Formula, Symmetry, Case, expt., Method, Remark, Result
Bi2Se3 (bismuth selenide), -, "neutral bismuth vacancy in a sheet, 35-atom cell", -, HSEsol, doubtful, net spin magnetic moment per cell 3 Bohr magnetons
ordered Mg0.6Zn0.4O, R-3m, "neutral zinc vacancy, 40-atom cell", -, DFT (PBEsol), -, mean radial displacement of the defect's first coordination shell (positive outward) 0.084 angstrom; displacement d_max of the most displaced host atom 0.101 angstrom
K2ZnS2O6, R-3m, -, -, SevenNet-0 (machine-learned potential), -, bulk modulus B 50 GPa
ScGaAl2P4(110) surface, P4/mmm, 5.2 Å film, -, WC, doubtful: it includes the strain energy of another functional's geometry, surface formation energy 0.60 J m-2
ordered BeBr0.5Cl1.5, Cm, -, -, PET-OMAD-S+D3(BJ) (machine-learned potential), -, E_form -1.43 eV atom⁻¹
LaYGeO5, Pc, "neutral interstitial hydrogen, 32-atom cell, from the pure elements", -, SCAN, doubtful: it includes the strain energy of another functional's geometry, energy of formation 1.95 eV
tetragonal chromium monoboride(110) surface, -, 5.1 Å film, -, DFT (PBEsol), doubtful, density of states within about 0.2 eV of the Fermi energy 0.758 states/eV per atom
ordered Ga0.5Al0.5N(100) surface, Pmn21, 4.8 Å film, -, HSE06@PBE, -, calculated band gap 2.77 eV
1T-titanium ditelluride, -, "nanosheet, 1 layer", "bulk TiTe2 (P-3m1): band gap 0 eV (metallic, no gap)", rev-vdW-DF2, -, calculated band gap 0.00 eV
BiInSe3, P21/m, "nanosheet, 2 layers", -, PBEsol+D3, -, VBM depth below vacuum 5.64 eV
Ni2GeSi, Pmc21, "(010) surface, 11.2 Å film", -, DFT (PBEsol), -, E_vac − EF 4.19 eV
Li4PbSe2I2, P4/mmm, "neutral lead-on-iodine antisite (4-fold site), 36-atom cell", -, HSEsol, -, calculated energy gap between occupied and unoccupied states 0.000 eV; maximum local spin moment 0.220 Bohr magnetons
L12 Pt3Zn, Pm-3m, "(111) surface, 8.9 Å film", -, DFT (PBE), -, density of states within about 0.2 eV of the Fermi energy 0.950 states/eV per atom
Ba2TiNbO6, P4/mmm, "neutral oxygen vacancy (next to 1 Nb and 1 Ti), 30-atom cell", -, DFT (PBEsol), -, density of states within about 0.4 eV of the Fermi energy 0.308 states/eV per atom
MgHg3S3O, P3m1, -, -, MACE-MPA-0 (machine-learned potential), -, volume per atom 23.6 Å³ per atom
orthorhombic tridymite (silica), C2221, -, volume 15.08 Å³/atom (diffraction), SevenNet-0 (machine-learned potential), -, volume per atom 15.7 Å³ per atom
Ni2Si (dinickel silicide), Pnma, "(010)-oriented surface, 5.6 Å film", -, DFT (PBEsol), -, surface formation energy 2.29 J m-2
M'-yttrium tantalate(010) surface, P2/c, 11.1 Å film, -, DFT (PBE), -, average nearest-neighbour interatomic distance 1.967 angstrom; slab thickness between the outermost nuclei 10.12 angstrom; shortest nearest-neighbor distance 1.849 angstrom
InAl2P3, P3m1, "neutral aluminum vacancy (site 2 of 2), 24-atom cell", -, RPBE, "doubtful: the moment doesn't fit the electron count, so bands are partly filled on this k-mesh", net spin magnetic moment per cell 0.899 Bohr magnetons; maximum local spin moment 0.405 Bohr magnetons
ordered NaTa0.5Nb0.5O3, Fm-3m, -, -, MACE-MPA-0+D3(BJ) (machine-learned potential), -, volume per atom 12.6 Å³ per atom
SnPtS4, C2/m, "nanosheet, 3 layers", -, DFT-LDA, -, VBM depth below vacuum 6.17 eV
ordered Ga0.75Al0.25P0.5As0.5(010) surface, Cm, 9.8 Å film, -, revPBE, -, VBM depth below vacuum 5.15 eV
AgCuPdSn, Pmn21, "(100) surface, 9.0 Å film", -, MS2, -, E_vac − EF 4.64 eV
ordered Mg0.25Zn0.75O, Amm2, -, "Mg0.25Zn0.75O (alloy, P63mc): band gap 3.83 eV (film, optical absorption)", HSE06@PBE, -, calculated band gap 3.00 eV